trigonal WMoSSe$_{3}$ (space group P3m1), neutral sulfur antisite on the molybdenum site (S$_{Mo}$), supercell of 24 atoms | HSEsol (remark: doubtful) | total spin magnetic moment of the cell 0.500 μB | largest local spin magnetic moment μ$_{spin}$ 0.122 μB
CsCl-type potassium bromide | PBEsol | static dielectric constant ε$_{0}$ 8.3; vs observed: KBr (Fm-3m): static permittivity 4.52 (4.2 K)
Ta-Ga compound Ta$_{3}$Ga$_{2}$, (100)-oriented film, thickness ~10 Å, Pb replacing the outermost Ga atoms | PBEsol | vacuum work function 4.18 eV
monoclinic Zr$_{2}$Ta$_{5}$C$_{7}$ (zirconium tantalum carbide) (space group C2/m), neutral zirconium antisite on the tantalum site (Zr$_{Ta}$) (site 3 of 3), supercell of 28 atoms | PW91 | density of states within about 0.4 eV of the Fermi energy 0.287 states/eV per atom